First-principles data

Fe4MoTa (P-3m1) by HISS -> density of states within about 0.4 eV of the Fermi level 0.370 states/eV per atom, spin polarisation near the Fermi level 33.41 %, largest spin moment on one atom 3.041 μB
Sr2RhNi3Sb4 (C222) by optB88-vdW -> density of states within about 0.4 eV of the Fermi level 0.637 states/eV per atom
CuMgCa (P-62m) by SevenNet-l3i5 (machine-learned potential) -> volume 23.0 Å³ per atom
hexagonal Sb2Te (P-3m1), In substituting for Sb (site 2 of 3), 1 in 24 by r²SCAN+rVV10 -> lattice constant a 4.295 Å, lattice constant c 17.83 Å, mean distance from the doped site to its 6 nearest neighbours 3.054 Å, change in volume per atom -0.536 %
Sc2K2TeSeS2 (Cm) by MACE-MPA-0 (machine-learned potential) -> shear modulus (Hill average) 21.56 GPa, Young's modulus (Hill average) 53.49 GPa, highest zone-centre vibration of the computed cell 278.6 cm⁻¹, energy of mixing from KScTeS and KScSeS in the C2/m structure 6.234 meV/atom, Poisson's ratio (Hill average) 0.240, longitudinal speed of sound in a polycrystal 4.282 km/s
Sb2Se2Te (R3m), I substituting for Se (6-fold site), 1 in 14 by DFT (r2SCAN) (remark: doubtful: it includes the strain energy of another functional's geometry) -> substitution energy 0.78 eV
α-quartz GeO2 (P3121), Fe substituting for Ge, 1 in 9 by DFT (LDA) -> net spin moment of the cell 4 μB, largest spin moment on one atom 3.158 μB
Co2Ir (P-6m2) by hybrid DFT (HSE06) (remark: not the ground state; doubtful: it includes the strain energy of another functional's geometry) -> formation energy -0.02 eV per atom
YAlCO (R-3m), (11-20) surface, 8.6 Å film by HSEsol -> ionization potential 3.62 eV
antifluorite lithia, Re_Li, with 2.5% rhenium by DFT (r2SCAN) -> net spin moment of the cell 2 μB, largest spin moment on one atom 0.966 μB
θ-CuAl2, Ni_Al, with 25% nickel by DFT (r2SCAN) (remark: doubtful: the cells may differ in a second way, such as a distortion that only some of them made, so their differences needn't come from the stated change) -> lattice constant a 5.987 Å, lattice constant c 4.849 Å, mean distance from the doped site to its 15 nearest neighbours 3.008 Å, change in volume per atom 0.419 %
CuClI(1 0 0) slab (P-1), film 8.1 angstroms in thickness by PBEsol+DMFT -> largest lasting moment of a d shell in the paramagnet 0.018 μB, largest instantaneous moment of a d shell 0.288 μB
Ga3In4As3Sb4 (P1), Se_As (next to 4 In), substitution level 1/6 by hybrid DFT (HSE06) -> theoretical gap between filled and empty levels 0.000 eV
Ca5SbP2 (Fmmm) by DFT (LDA) -> density of states within about 0.4 eV of the Fermi level 0.292 states/eV per atom
silver tricyanomethanide (Ima2), Au_Ag, substitution level 1/6 by r²SCAN+D3(BJ)-ATM (remark: doubtful: the cell isn't fully relaxed) -> substitution energy 0.62 eV
AuSrSbSe3 (P21/m), Y_Sr, substitution level 1/4 by hybrid DFT (HSE06) -> density of states within about 0.4 eV of the Fermi level 0.099 states/eV per atom
AlGaPt2Sr2 (C2/c) by BEEF-vdW -> density of states within about 0.4 eV of the Fermi level 0.575 states/eV per atom
Zn2CdSTe2(11-20) slab (P3m1), film 6.4 angstroms in thickness by r²SCAN+SOC (remark: doubtful: it includes the strain energy of another functional's geometry) -> surface energy 0.37 J/m²
WV3SeTe7 (Cm), neutral Te vacancy (site 5 of 7), 36-atom cell, from the pure elements by hybrid DFT (HSE06) (remark: doubtful: it includes the strain energy of another functional's geometry) -> formation energy -0.21 eV
LaCaSe2 (I41/amd), Br_Se, substitution level 1/16 by hybrid DFT (HSE06) (remark: doubtful: it includes the strain energy of another functional's geometry) -> substitution energy 1.45 eV
Fe9PtNi2 (P4/mmm), neutral Fe vacancy (next to 9 Fe, 2 Ni and 2 Pt), 24-atom cell by vdW-DF2 -> density of states within about 0.4 eV of the Fermi level 1.174 states/eV per atom, spin polarisation near the Fermi level -30.47 %, net spin moment of the cell 45.81 μB, largest spin moment on one atom 2.591 μB
cadmium metastannate(0 0 1) slab (Pnma), film 11.0 angstroms in thickness by HSE03 -> theoretical smallest direct gap 2.120 eV [measured: bulk CdSnO3 (Pnma): band gap = 3.0 eV (powder)]
MoUC2(0 0 1) slab (Pnma), film 5.5 angstroms in thickness by r²SCAN+SOC -> work function 4.80 eV
TaLuN2O (Fmmm) by hybrid DFT (HSE06) -> onset of strong absorption (10 per μm) 2.436 eV, reflectance at 589 nm 27.50 %, refractive index at 589 nm 3.204, extinction coefficient at 589 nm 0.060, refractive index at 193 nm 2.186, extinction coefficient at 193 nm 1.617
IrNaRb2Br6 (P-3m1) by vdW-DF (remark: doubtful: it includes the strain energy of another functional's geometry) -> formation energy -1.48 eV per atom
Pb3Zn2S5 (C2/m), (010) surface, 4.1 Å film by hybrid DFT (HSE06) -> mean distance to the nearest neighbour 2.391 Å, distance between the film's outermost nuclei 3.334 Å, shortest distance between two atoms 2.250 Å
mercury polonide(10-10) slab (P3121), film 5.3 angstroms in thickness by TASK -> electron affinity 3.65 eV
Cd4SSe3 (P3m1), V_S^0 (site 1 of 2), 48-site supercell by hybrid DFT (HSE06) -> mean outward shift of the defect site's first shell of neighbours -0.302 Å, largest shift of a host atom 0.788 Å
Cu3Pd3Mg2 (Pmmm), Ag_Cu (next to 4 Cu, 4 Mg and 4 Pd), substitution level 1/12 by DFT (r2SCAN) -> substitution energy -0.06 eV
RbNaTa2O6 (P4/mmm), K substituting for Rb, 1 in 4 by TASK -> theoretical widest gap near the Fermi level 3.211 eV, theoretical gap between filled and empty levels 3.211 eV
Ta2CN (Cmc21), V_Ta^0, 32-site supercell by hybrid DFT (HSE06) -> density of states within about 0.4 eV of the Fermi level 0.345 states/eV per atom
La2Rh4InSn3 (P-4m2), neutral In-on-Sn antisite (5-fold site), 30-atom cell, from the pure elements by rev-vdW-DF2 (remark: doubtful: it includes the strain energy of another functional's geometry) -> formation energy 0.34 eV